{"formula": "Zn5MgSe2Te4", "sg": "P3m1", "case": "uniaxially strained by +1.5% along [1-100]", "xc": "r2SCAN meta-GGA", "energy relative to the unstrained cell [meV/atom]": 1.141, "uniaxial stress, positive in tension [GPa]": 0.925}
{"formula": "Ag2CdGeSe3Te", "sg": "Cm", "xc": "MACE-MPA-0+D3(BJ) (machine-learned potential)", "remark": "without LO-TO splitting", "top optical phonon [cm-1]": 240}
{"formula": "europium diselenide", "sg": "P4/nmm", "xc": "r2SCAN meta-GGA", "theoretical band gap [eV]": 0.00}
{"formula": "nickel orthosilicate", "sg": "Fd-3m", "case": "under 20 GPa pressure", "xc": "DFT (PBEsol)", "mean electron mass [m_e]": 1.25}
{"formula": "C5FeO5", "sg": "C2/c", "xc": "rVV10", "mean electron mass [m_e]": 4.64}
{"formula": "SnH3BrClF", "sg": "Pnma", "xc": "DFT-LDA", "theoretical band gap [eV]": 2.45}
{"formula": "TlHF2", "sg": "P63/mmc", "xc": "SevenNet-0 (machine-learned potential)", "bulk modulus [GPa]": 20}
{"formula": "LaMnGe", "sg": "Pmmn", "case": "spins 90° spiral", "xc": "HSE06 hybrid DFT", "net moment [μB/atom]": 0.00}
{"formula": "C6H8Cl6Cu2N4", "sg": "P-1", "xc": "M11", "remark": "not the ground state", "largest spin moment on one atom [μB]": 0.738}
{"formula": "CoFePdNi", "sg": "P2/m", "xc": "PBEsol+SOC", "net moment [μB/atom]": 1.39, "measured": "Fe0.25Co0.25Ni0.25Pd0.25 (alloy, Fm-3m): saturation moment per atom 1.478 μB (magnetization isotherm at 50 K)"}
{"formula": "MnRhNiZn", "sg": "Pmmm", "xc": "DFT-LDA", "energy of formation [eV/atom]": -0.12}
{"formula": "SnMg2SiAs4", "sg": "I-4", "case": "-1% isotropic strain within the (100) plane", "xc": "r2SCAN meta-GGA", "hole mass (harmonic mean over directions) [m_e]": 0.301, "median energy of the optical transitions [eV]": 4.228, "energy relative to the unstrained cell [meV/atom]": 1.367, "mean in-plane stress, positive in tension [GPa]": -0.855}
{"formula": "Pb3Sr", "sg": "Pm-3m", "xc": "SCAN", "remark": "doubtful", "density of states within about 0.2 eV of the Fermi level [states/eV per atom]": 0.464, "mean Fermi velocity [10⁵ m/s]": 4.638}
{"formula": "MgSr2Cl6", "sg": "C2/m", "xc": "r2SCAN+D3(BJ)", "volume [Å³/atom]": 24.7}
{"formula": "ScBaB2O6", "sg": "R-3", "xc": "DFT (PBEsol)", "energy of formation [eV/atom]": -2.79}
{"formula": "Ti2IrRhCo2Al2", "sg": "P-4m2", "xc": "DFT (PBEsol)", "net moment [μB/atom]": 0.23}